Crystal & Space group & System & measured & Method & Volume [Å3/atom] \\
\hline
GeTiO4 & P63 & - & - & SevenNet-0 (machine-learned potential) & 21.9 \\
SnCSi2O8 & C2 & - & - & SevenNet-0 (machine-learned potential) & 12.8 \\
tetragonal BaSrRu$_2$O$_6$ & P4/mmm, No. 123 & - & - & PBE & 12.9 \\
hexagonal Sc$_5$Al$_3$N$_8$ & P-6m2, No. 187 & 75% unlike-species pairs, P-6m2 ordering & - & r2SCAN & 12.2 \\
InGaAl₂N₄ & #8 & +1% biaxial strain in the (001) plane & - & SevenNet-0 (machine-learned potential) & 12.4 \\
trigonal W$_3$MoS$_7$Se & P3m1, No. 156 & -1% equibiaxial strain in (0001) & - & GFN1-xTB (tight binding) & 17.0 \\
trigonal Ta$_2$Nb$_4$C$_3$N$_3$ & P3m1, No. 156 & - & - & MACE-MPA-0 (machine-learned potential) & 11.1 \\
SiO2 & Cc & -2.4% uniaxial strain along [010] & unstrained SiO2 (Cc): volume 14.74 Å³/atom (diffraction) & non-SCC DFTB (tight binding) & 13.9 \\
Pd & Fm-3m & - & volume 14.71 Å³/atom (diffraction) & optB88-vdW & 15.3 \\
CaF2-type cobalt disilicide & - & - & volume 12.87 Å³/atom (diffraction) & GFN1-xTB (tight binding) & 13.7 \\
Y$_2$CdS$_4$ thiospinel & - & - & - & PBEsol & 24.6 \\
tetragonal GeSb$_2$Se$_4$ & I-4m2, No. 119 & - & - & r2SCAN & 26.1 \\
NbO2 & C2/m & - & NbO2 (I41/a): volume 11.59 Å³/atom (diffraction) & PET-OMAD-S (machine-learned potential) & 13.3 \\
trigonal Mo$_2$Se$_3$Te & P3m1, No. 156 & under uniaxial strain of -0.5% in the [11-20] direction & - & MACE-MPA-0+D3(BJ) (machine-learned potential) & 21.3 \\
tetragonal PbSnHf$_2$O$_6$ & P4/mmm, No. 123 & - & - & MACE-MPA-0 (machine-learned potential) & 14.3 \\
Ta2C3 & Pnma & - & - & PET-OMAD-S (machine-learned potential) & 10.6 \\